DFT results

- RuSi (ruthenium monosilicide) (#221), isobaric, 4 GPa hydrostatic pressure: RPBE lattice constant a 2.933 Å [measured: RuSi (Pm-3m) at ambient pressure: a = 2.913 Å (powder)]
- amorphous In-Ga-Zn oxide (In:Ga:Zn = 4:1:1), Ga atom (bonded to 5 O; 3.86 Å from the defect) at interstitial H (charge -1; as a hydroxyl; nearest metals In at 2.6 Å, In at 2.6 Å, In at 2.7 Å, Ga at 3.1 Å and In at 3.1 Å): HSE06 on r2SCAN geometries (remark: such values missed their lab check; a learned potential made the glass; metals trap two of the electrons, and in HSE06 such forms are almost never as stable as charge +1; includes a lasting rearrangement of the glass) quadrupole coupling C_Q of ⁷¹Ga 17.3 MHz
- Ba-doped rock-salt SrO (1 Ba replacing Sr in 16 formula units), all stresses zero, Im-3m, pseudo-cubic a ≤ b ≤ c: PBEsol on r2SCAN+rVV10 geometries (remark: this method missed its lab check) optical permittivity along a 3.90, optical permittivity along b 3.90, optical permittivity along c 3.90
- amorphous In-Ga-Zn-O (In:Ga:Zn = 2:3:1), Zn atom (bonded to 4 O; 2.33 Å from the defect) at interstitial H (charge -1; as a hydroxyl; nearest metals Zn at 2.3 Å, Ga at 2.5 Å, In at 2.7 Å, In at 3.0 Å and Ga at 3.1 Å): LAK on r2SCAN geometries (remark: such values missed their lab check; a learned potential made the glass; it may ionize in a larger cell; metals trap two of the electrons, and in HSE06 such forms are almost never as stable as charge +1; includes a lasting rearrangement of the glass) quadrupole coupling C_Q of ⁶⁷Zn 41.7 MHz
- amorphous In-Ga-Zn-O (In:Ga:Zn = 1:3:6), O atom (bonded to 4 Zn; 2.89 Å from the defect) at an O vacancy with one H 3.6 Å away (charge -1; as H on metal; the missing O was bonded to 4 Zn; the metals nearest to the vacant site are Zn at 1.6 Å, In at 1.6 Å, Zn at 1.9 Å, Zn at 3.3 Å and Zn at 3.5 Å): LAK on r2SCAN geometries (remark: such values missed their lab check; a learned potential made the glass; metals trap two of the electrons, and in HSE06 such forms are almost never as stable as charge +1) quadrupole coupling C_Q of ¹⁷O 2.05 MHz
- bare Ge(100) slab with p(2×2) dimer buckling, C atom (bonded to H, 2 C and Co; one of 5 alike) of intact adsorbed CoCp(CO)2, areal coverage of 0.78 per square nanometer: r2SCAN ΔSCF on r2SCAN+rVV10 geometries (remark: its lab check passed, but had no case like this; less sure, as electrons probably drifted into a level that the hole pulls down) core-level C 1s binding energy (from the vacuum level of the adsorbate-free surface, calibrated to one measured line) 290.38 eV
- (100) surface of HfF4, reaction Hf* + N2H4(g) → Hf(N2H4)* at a top Hf atom (originally bonded to 6 F), 1.52 nm² surface cell: ωB97M-V//r2SCAN+rVV10 (remark: not checked against measurements) reaction energy of the ligand's uptake -2.06 eV
- dangling orbital on indium coordinated by two P and one O in the vicinity of the interface that HfO2 forms with the In-terminated (001) surface of InP, bottom cation-terminated (001) InP/HfO2 interface #2, site 1.0 Å into InP: r2SCAN (remark: one site in one model; one charge is only metastable; the carrier is trapped on other atoms nearby; the same calculation in HSE06 failed its lab check on Si and SiC) transition level above valence band of InP (+1/0) 1.56 eV, transition level above valence band of InP (+1/-1) 1.54 eV, transition level above valence band of InP (0/-1) 1.53 eV
- AlN (aluminium nitride), substitutional gallium impurity at the aluminum site next to a native nitrogen interstitial (Ga_{Al}–N_{i}), charge +2, spin 1/2, about C1 symmetry, nucleus: N with 4 Al at 1.85 to 1.91 Å, 2.85 Å from the atom with the most spin: DD-PBE0 on HSE06 geometries isotropic ¹⁴N hyperfine coupling a 4.31 MHz, axial ¹⁴N hyperfine coupling b (A∥ = a + 2b) 1.45 MHz, quadrupole coupling eQVzz/h of ¹⁴N 0.32 MHz, net spin on the atom (in its Voronoi cell) 0.025 electrons
- a 6-layer stack of MoS2 in AbA CaC AbA CaC AbA BcB stacking, sites lettered from the bottom, anions in capitals: r2SCAN+rVV10 (remark: not checked against measurements) interlayer binding energy (per interface) 22.17 meV/Å²
- aqueous conversion of [Ce(C4H4O6)(OH)(H2O)4]⁺ (dodecahedral, singlet, ligand bound by 1 alcohol OH and 2 carboxyl O, protonated at alcohol O and coordinated alcohol O) to [Ce(C4H4O6)(OH)(H2O)5]⁺ (dodecahedral, singlet, ligand bound by 1 alcohol O and 1 carboxyl O, protonated at alcohol O and carboxyl O), balanced by liquid water; ligand, in any protonation state: L-tartrate: ωB97M-V/SMD//B3LYP-D4 with no outer waters (remark: not checked against measurements) standard Gibbs energy change at 25 °C 14.0 kJ/mol
- bare θ-TaN(0001), ending in Ta, ordered monolayer of the phosphonic acid C8H19O3P (R-PO(OH)2 → RPO3H* + ½ H2, R = octyl), 4.48 molecules per nm², 1 per cell: r2SCAN+rVV10 on rev-vdW-DF2 geometries (remark: not checked against measurements; the uncoated surface has a lower, rebuilt form) reaction energy per molecule (from the uncoated surface and the gas, negative if favourable) -3.87 eV
- TiB2 (titanium diboride) (#191), substitutional osmium impurity at the titanium site (Os_{Ti}), element-rich limits at μ_i = μ_i(pure element) or where a vacancy formation energy reaches zero, other compounds neglected: PBEsol on r2SCAN geometries (remark: not checked against measurements; may not be converged with the cell's size) solution energy (Ti-rich, Os from bulk Os) 4.44 eV, solution energy (B-rich, Os from bulk Os) 1.05 eV
- one P atom on free-standing monolayer 1H-WS2 with two S vacancies, one in each face and as close as they can be, translocation transition state: r2SCAN+rVV10 (remark: bonds of the sheet break open) harmonic wavenumber of the guest with the sheet held still (highest mode) 532 cm-1, harmonic wavenumber of the guest with the sheet held still (2nd highest mode) 502 cm-1, harmonic wavenumber of the guest with the sheet held still (3rd highest mode, negative if imaginary) -283 cm-1
- Al3GaP4 (#215), silicon at an interstitial site (Si_{i}), ordered alloy, chemical potentials referenced to the elemental phases: HSE06 (remark: a lower state may be missing; not checked against measurements) formation energy with Fermi level in mid gap 4.08 eV, most stable charge with Fermi level in mid gap 2 e, formation energy with Fermi level at valence band top (charge +2) 1.78 eV, formation energy with Fermi level at valence band top (charge +1) 3.02 eV, formation energy with Fermi level at valence band top (charge 0) 4.27 eV, formation energy with Fermi level at valence band top (charge -1) 6.52 eV
- 4H-carborundum, substitutional nitrogen impurity at the carbon site next to a substitutional nitrogen impurity at the carbon site (N_{C}–N_{C}), ground-state configuration in each charge state: DD-r2SCAN (remark: the pair may not be bound; its two charges lie on unlike sites or axes; not checked against measurements) transition level above valence band (+1/0) 2.79 eV, pressure coefficient of the transition level's height above the valence band (+1/0) 24 meV/GPa, pressure coefficient of the transition level's depth below the conduction band (+1/0) -21 meV/GPa
- pristine Ru(0001) slab, band of the symmetric Ru-N stretch of N bonded to two C and two Ru (mixed with the Ru-C stretch of CH2 bonded to N and Ru; one mode per cell) at the reacting site after the step NMe2* → MeN=CH2* + H* (earlier: NMe2 is adsorbed alone), cell area 1.0 nm²: r2SCAN+rVV10 (remark: such values missed their lab check in r2SCAN+rVV10; the product may have lower forms) harmonic wavenumber 444 cm-1, harmonic wavenumber with D in place of H 417 cm-1
- clean (0001) surface of hexagonal La2O3, C atom (bonded to O and Mo, and to La of the surface) of intact adsorbed Mo(CO)6, areal coverage of 0.83 per square nanometer: PBEsol ΔSCF on r2SCAN+rVV10 geometries (remark: its lab check passed, but had no case like this; a bond of the surface opens; a little less sure, as it converged slowly) core-level C 1s binding energy (from the vacuum level of the adsorbate-free surface, calibrated to one measured line) 290.93 eV
- polar Pca2₁ HfO2 containing Y on 6.25% of cation sites together with compensating O-site vacancies on 1.56% of O sites, (001) film biaxially strained by 0%, one Hf30Y2O63 SQS, P reversal in 32 f.u., lowest path found, path unconstrained: HSE06 on r2SCAN+rVV10 geometries theoretical band gap (at the transition state) 5.26 eV
- gas-phase reaction Ga(C2H5)3 + CH3CH2OH → Ga(CH3CH2O)(C2H5)2 + C2H6: r2SCAN-D4//ωB97X-D3(BJ) reaction enthalpy at 298 K -100.9 kJ/mol
- amorphous Si3N4 surface terminated with 4.3 NH2 and 4.3 NH per nm², etch step (*N)SiF3 + HF(g) + HF(g) → *NH + HF(g) + SiF4(g) (HF breaking the last Si-N back bond, with a second HF as the proton's relay; once the site has reacted with 2 HF), Si center with bond distances of 1.57, 1.58 and 1.59 Å to F and 1.68 Å to N before reaction, 1.68 Å bond cleaved, 1.16 nm² simulation cell: r2SCAN+rVV10 (remark: not checked against measurements; a better way to the gas may need less; its edge-sharing tetrahedra may be unusually reactive; one patch of a glass that a learned potential made; one site of one small amorphous model; the by-product is still bonded; the reference surface relaxed to a lower form; the surface is metastable, as it has a lower form) desorption energy of both gaseous products 0.82 eV
- bare Si(100), with buckled dimers (p(2×2)): HSE06+D3(BJ)//r2SCAN+rVV10 (remark: a thin slab's edges, which may be those of its other face) valence band maximum relative to the vacuum level -5.52 eV, conduction band minimum relative to the vacuum level -4.79 eV
- Ga2O3 in the amorphous phase, Ga atom (bonded to 5 O; 3.28 Å from the defect) at an O vacancy holding two H (charge 0; as two H on metals; the missing O was bonded to 3 Ga; nearest metals Ga at 1.9 Å, Ga at 2.2 Å, Ga at 2.6 Å, Ga at 2.7 Å and Ga at 2.9 Å): HSE06 on r2SCAN geometries (remark: such values missed their lab check; a learned potential made the glass; the sign means little, as η is near 1) quadrupole coupling C_Q of ⁷¹Ga -12.3 MHz
- unsupported 8-cation-layer ZrO2 (101) slab cleaved from the monoclinic P21/c phase, H2O adsorbed on both faces, 2 per 42 Å² on each: r2SCAN+rVV10 (remark: not checked against measurements) mean bond length of O bound to 3 cations (at the surface) 2.11 Å, mean Bader charge of O bound to 3 cations (at the surface) -1.31 e, mean bond length of OH bound to 1 cation (at the surface) 2.02 Å, mean Bader charge of OH bound to 1 cation (at the surface) -0.67 e, mean bond length of OH bound to 2 cations (at the surface) 2.16 Å, mean Bader charge of OH bound to 2 cations (at the surface) -0.69 e
- reaction Ni(tmeda)Cl2* → Ni(tmeda)Cl* + Cl* on Ni/Si-terminated NiSi(111) precovered with 2.6 Si per nm², 1.54 nm² cell, tmeda: tetramethylethylenediamine: rev-vdW-DF2 (remark: this method missed its lab check on clean surfaces' barriers; the surface itself rearranges; further bonds break past the saddle; it binds differently on the clean surface) energy of the transition state less that on the clean surface, both relative to the gas 0.39 eV
- single Co interstitial in densified amorphous SiO2, E_F halfway between the valence and conduction band edges: DD-PBE0 on r2SCAN geometries (remark: not checked against measurements; the glass is a bond-switching model) most stable charge state 2 e
- CoSi2 (cobalt disilicide) (#225), substitutional rhodium impurity at the cobalt site (Rh_{Co}): r2SCAN (remark: not checked against measurements) solution energy (against bulk Rh and bulk Co) -0.20 eV
- zinc and zirconium co-doped AlN, hexagonal BN-like polymorph with planarity enforced, 8.33% and 8.33% of cation sites respectively, pinned to the wurtzite polymorph's (0001) surface mesh, biaxial in-plane strain of -1%, cation disorder from a single Al40Zn4Zr4N48 SQS: PBEsol (remark: not checked against measurements) lattice constant a 3.140 Å, lattice constant c 4.596 Å
- lattice diffusion of S in fcc Au: PBEsol (remark: the same calculation in r2SCAN missed its lab check) activation energy including any defect formation 0.90 eV
- a 4-atom Ni cluster on bare wurtzite ZnO(10-10), lowest heaped or upright form: r2SCAN+rVV10 shortest Ni-Ni distance within the cluster 2.22 Å, shortest distance to a surface O atom 1.88 Å, net Bader charge on the cluster 0.51 e, net Hirshfeld spin moment on the cluster 3.7 μB, adhesion energy against the free cluster frozen in this shape (positive if bound) 5.38 eV
- a-In-Zn-O (cation ratio In:Zn = 2:1), O atom (neighbours Zn at 1.97 Å (which has 4 O), Zn at 2.02 Å (5 O), In at 2.13 Å (6 O), In at 2.17 Å (6 O)), defect-free, melt-quenched sample 5: HSE06 ΔSCF on r2SCAN geometries (remark: not checked against measurements; a learned potential made the glass) core-level O 1s binding-energy shift (relative to its element's mean in the defect-free film) 0.21 eV
- AlGa7As8 (#216), substitutional strontium impurity at the aluminum site (Sr_{Al}), chemically ordered alloy: HSE06 (remark: may be too deep; not checked against measurements) emission width at 300 K (electron capture at charge 0) 0.26 eV